Computed values

monoclinic Ba3NNb5O14 (#7) by r²SCANh, of the electrons alone, at long wavelengths -> refractive index 2.209, birefringence 0.042
orthorhombic diamminecadmium chloride (#35) by r²SCAN+rVV10 -> magnetic moment 0.00 μB/atom
trigonal P2SrZn2 (#164), temperature: 300 by Boltzmann equation in PET-MAD, on a structure that the potential relaxed and DFT didn't -> mean lattice thermal conductivity at 300 K by the Boltzmann equation in a learned potential 9.31 W/(m K), lattice thermal conductivity in its best direction at 300 K by the Boltzmann equation in a learned potential 10.09 W/(m K), lattice thermal conductivity in its worst direction at 300 K by the Boltzmann equation in a learned potential 7.75 W/(m K), ratio of the best direction's lattice thermal conductivity to the worst's at 300 K by the Boltzmann equation in a learned potential 1.30, mean lattice thermal conductivity with one isotope of each element at 300 K by the Boltzmann equation in a learned potential 9.90 W/(m K), mean width of the phonons, as a share of their frequency, at 300 K by the Boltzmann equation in a learned potential 1.89 %
HfTeS (P2/m), temperature: 600 by a constant relaxation time in r²SCAN with spin-orbit coupling -> Seebeck coefficient without doping at 600 K -2 μV/K
NaMgF3 (Pnma) by DFT-r2SCAN -> magnetic moment 0.00 μB/atom
hexagonal Ba3GaN3 (#176) by DFT-r2SCAN -> bulk modulus 45 GPa
tetragonal copper(I) azide (#141) by HSE06+D3 -> formation energy 0.66 eV/atom [lab value: formation enthalpy = 281 kJ/mol]
trigonal BiCoO9Sr2Ti2 (#164) by the Bethe-Salpeter equation (on r²SCAN's bands) -> binding energy of the lowest singlet exciton by the Bethe-Salpeter equation 1.185 eV, separation of the lowest singlet from the first that isn't dark 1010 meV, height of the lowest singlet exciton above the lowest triplet 667.9 meV